With DFT-LDA, we obtain for a (11-20) slab of NbHfCN (No. 160) (4.7 Å film) a theoretical energy band gap of 0.00 eV.
Calculations on a (1 1 0) slab of chalcopyrite cadmium germanium arsenide (No. 122) (6.3 Å film) with revTPSS yield a theoretical energy band gap of 0.52 eV. In the lab, bulk CdGeAs2 (I-42d) shows a band gap of 0.53 eV.
Calculations on a (1 0 0) slab of lanthanum orthoantimonate (LaSbO4) (No. 60) (8.1 Å film) with GGA-PBEsol yield an ionization energy of 6.70 eV.
Calculations on a (1 1 0) slab of magnesium oxide (MgO) (8.9 Å film) with GGA-PBEsol yield a surface energy γ of 2.35 J m-2. When MgO (Fm-3m) is measured, the surface energy is 1.2 J/m² (single crystal, solid-vapour).
With DFT-LDA, we obtain for FeMn (P4/mmm) (remark: doubtful: it includes the strain energy of another functional's geometry) a formation enthalpy of -0.07 eV per atom.
Calculations on GeBi2Te4 (No. 166) with rev-vdW-DF2 yield a unit-cell parameter a of 4.355 Å, a c-axis length of 41.59 Å, a volumetric mass density of 7.299 g/cm³, an average nearest-neighbor distance of 3.043 Å and an average layer spacing d_avg of 13.86 Å. In the lab, it shows a = 4.318, c = 41.259 Å (trigonal, XRD) and a density of 7.54 g/cm³ (hexagonal).
Calculations on CrCsS2 (No. 166) with vdW-DF-cx yield a maximum atom-resolved spin moment of 3.145 Bohr magnetons.
Calculations on a substitutional cadmium impurity at the gallium site in GaInO3 (No. 194) (1 in 6) with GGA-PBE yield a total spin moment ms of the cell of 1 Bohr magnetons and a maximum atom-resolved spin moment of 0.141 Bohr magnetons.
With GGA-PBEsol, we obtain for the (001) surface of HfTiO4 (C2/m) (12.9 Å film) an average nearest-neighbor distance of 1.895 Å, a z_max − z_min of the slab's atomic positions of 11.23 Å and a minimum interatomic distance of 1.786 Å.
Calculations on a substitutional antimony impurity at the germanium site (site 2 of 4) in WTi9Ge6 (No. 38) (1 in 12) with r²SCAN (remark: doubtful: it includes the strain energy of another functional's geometry) yield a substitutional energy of 0.94 eV.
Calculations on a substitutional antimony impurity at the lead site in PbSiC2 (No. 115) (1 in 8) with TPSS (remark: doubtful: it includes the strain energy of another functional's geometry) yield a substitutional energy of -0.33 eV.
Calculations on ordered Al0.5Ga0.5N (No. 26) with GGA-PBEsol yield an energy of mixing ΔE_mix (reference states: GaN and AlN, both in space group P63mc) of 4.076 meV per atom.